With DFT-PBEsol, we obtain for Au2ZrCl6 (space group P-3m1) a mean atomic volume of 36.0 Å³/atom.

With EAM (force field), we obtain for W5Fe (space group P4/mmm) a mean atomic volume of 15.2 Å³/atom.

Calculations on ordered Ta0.5Nb0.5Bi (space group Pmm2) ((010) plane strained biaxially by +2%) with PET-MAD-S 1.6 (machine-learned potential) yield a mean atomic volume of 23.3 Å³/atom.

With rVV10, we obtain for germanous oxide (GeO) (space group Pmn2_1) a mean atomic volume of 16.6 Å³/atom.

With mBEEF, we obtain for NaMgTeI (space group P3m1) a mean atomic volume of 33.6 Å³/atom.

Calculations on CaIn2Te4 (space group I4/m) with hybrid DFT (HSE06) yield a mean atomic volume of 37.9 Å³/atom.

Calculations on WSTe (space group P3m1) with r²SCAN+rVV10 yield a mean atomic volume of 21.5 Å³/atom.

Calculations on Nb2SnSSe5 (space group P3m1) with r²SCAN+D3(BJ) yield a mean atomic volume of 22.9 Å³/atom.

With HISS, we obtain for ordered VMo0.75W0.25 (space group Fmmm) a mean atomic volume of 14.2 Å³/atom.

Calculations on W2Ti (space group Cmmm) with EAM (force field) yield a mean atomic volume of 16.4 Å³/atom.

With Tersoff (force field), we obtain for Ge3Si (space group Pmma) a mean atomic volume of 21.9 Å³/atom.

Calculations on Au5Ni (space group P4/mmm) with r²SCAN+rVV10 yield a mean atomic volume of 16.1 Å³/atom.

Calculations on Nb2MoO8 (space group P1) ((001) plane strained biaxially by +2.4%) with SevenNet-l3i5 (machine-learned potential) yield a mean atomic volume of 15.2 Å³/atom.

Calculations on YNi4Sn (space group Cmmm) with vdW-DF3-opt1 yield a mean atomic volume of 14.8 Å³/atom.

With hybrid DFT (HSE06), we obtain for Ti4RhCu3 (space group P4mm) a mean atomic volume of 14.5 Å³/atom.

With DFT (r2SCAN), we obtain for ordered ZnSe0.2Te0.8 (space group Imm2) a mean atomic volume of 27.3 Å³/atom.

With DFT-PBEsol, we obtain for InAl2P2Sb (space group I-4m2) (4 GPa) a mean atomic volume of 23.5 Å³/atom.

With optB88-vdW, we obtain for L12 MnNi3 (space group Pm-3m) (+1% [110] uniaxial strain) a mean atomic volume of 11.3 Å³/atom. In the lab, unstrained MnNi3 (Pm-3m) shows a volume of 11.60 Å³/atom (diffraction).

With PET-OMat-S (machine-learned potential), we obtain for In5AlSb6 (space group P-4m2) a mean atomic volume of 35.4 Å³/atom.

Calculations on Ag3AsSe4 (space group P-43m) with hybrid DFT (HSE06) yield a mean atomic volume of 26.6 Å³/atom.

With MS-PBEl, we obtain for CdAlBiS (space group R3m) a mean atomic volume of 29.3 Å³/atom.

With GFN1-xTB (tight binding), we obtain for InGaAsP (space group P-4m2) (+1.5% uniaxial strain along [001]) a mean atomic volume of 24.6 Å³/atom.

With hybrid DFT (HSE06), we obtain for AuCu3 (space group P6_3/mmc) a mean atomic volume of 13.4 Å³/atom. Experiment gives AuCu3 (Pm-3m) a volume of 13.08 Å³/atom (diffraction).

Calculations on chalcopyrite magnesium silicon arsenide with PET-OMat-S+D3(BJ) (machine-learned potential) yield a mean atomic volume of 23.2 Å³/atom.